Simulation summary

PET-OMat-S (machine-learned potential) gives D03 Fe3Ga a shear modulus (VRH average) of 38.15 GPa, a VRH-averaged elastic modulus E of 102.0 GPa, a C11 of 105.2 GPa, a C12 of 103.7 GPa, a C44 of 123.6 GPa and a ν (Hill average) of 0.337.
PBE+U gives Mn6SnO8 (Immm) a cell length a of 6.691 Å, a unit-cell parameter b of 6.993 Å and a lattice parameter c of 9.890 Å.
PBE gives Cd2SnSe2Te (P3m1) (at 6 GPa) a density of states within about 0.2 eV of the Fermi energy of 0.142 states/eV per atom.
PET-OMat-S (machine-learned potential) gives 51R-SiC (R3m) a volume per atom of 10.5 Å³ per atom. Measurements on it find a volume of 10.34 Å³/atom (51-layer polytype, diffraction).
PBE gives rhombohedral indium gallium sulfide (In3GaS6) (No. 146) (remark: without LO-TO splitting) a highest Γ-point phonon frequency of 324 cm^-1.
PBEsol predicts that CsHgBr3 (Pm-3m) (-3% uniaxial strain along [111]) has a ΔE vs. the undeformed cell of 2.163 meV per atom and an axial stress under uniaxial loading (tensile positive) of -0.668 GPa.
SCAN predicts that trigonal niobium tungsten sulfide (NbWS4) (No. 164) (remark: doubtful: it includes the strain energy of another functional's geometry) has a formation energy of -0.97 eV atom⁻¹.
PET-OMat-S (machine-learned potential) predicts that orthorhombic hafnium zirconium vanadium nitride (Hf2ZrVN4) (No. 65) has a shear modulus (VRH average) of 130.8 GPa, a VRH-averaged elastic modulus E of 333.9 GPa, a ν (Hill average) of 0.277, an aggregate compressional wave velocity V_P of 6.409 km/s, a transverse wave speed c_T in a polycrystalline solid of 3.560 km/s and a Debye characteristic temperature from elastic data of 528.1 K.